Si3GeO8 (C2)
functional: r²SCAN
remark: doubtful: it includes the strain energy of another functional's geometry
formation energy per atom: -2.62 eV atom⁻¹

RbVO₃ (#57)
functional: PBE+U
formation energy per atom: -2.42 eV atom⁻¹

PbGeAs₂ (#160)
functional: LDA
DOS within ~0.2 eV of E_F: 0.182 states/eV per atom
average electron speed at the Fermi level: 3.867 10⁵ m/s

CdZnSSe (#160), +1% biaxial strain in the (0001) plane
functional: PBEsol
average volume per atom: 23.7 Å^3/atom

LiAgP₂Te₆ (#5)
functional: PBEsol
calculated energy gap: 0.00 eV

Sn₂CdSeTe₂ (#156)
functional: PBE
formation energy per atom: -0.33 eV atom⁻¹

ReMo3Se8 (Imm2)
functional: GFN1-xTB (tight binding)
remark: doubtful: it relaxed to a cell whose proportions differ from the given one's by over 8%
average volume per atom: 19.8 Å^3/atom

Ni2In3 (P-3m1), -1% biaxial strain in the (0001) plane
functional: PBE
average volume per atom: 18.0 Å^3/atom
experimental value: unstrained Ni2In3 (P-3m1): volume 17.65 Å³/atom (diffraction)

face-centered cubic Ag, +2% uniaxial strain along [001]
functional: EAM (force field)
average volume per atom: 17.2 Å^3/atom
experimental value: unstrained Ag (Fm-3m): volume 17.06 Å³/atom (diffraction)

PbCl₂ (#136)
functional: r²SCAN
electron band mass: 0.63 m_e

Cu₂AuIn (#216), at 4 GPa
functional: PBEsol
average volume per atom: 14.9 Å^3/atom

LuScTa2O8 (P2), -1.6% biaxial strain in the (001) plane
functional: MACE-MPA-0 (machine-learned potential)
elastic strain energy: 5.435 meV/atom
direction-averaged in-plane stress σ_ip (positive for tension): -4.513 GPa